PET-OMAD-S (machine-learned potential) predicts that cadmium cyanamide (CdCN₂) (#12) has a volume of 13.1 Å³/atom. As measured, CdCN2 (R-3m) has a volume of 13.10 Å³/atom (diffraction).